Calculations on barium nickel tetrafluoride (BaNiF4) (space group Cmc21, orthorhombic) with HSE06 hybrid DFT yield an atomic volume of 14.9 A^3/atom. Experiment gives it a volume of 14.59 Å³/atom (296 K, diffraction).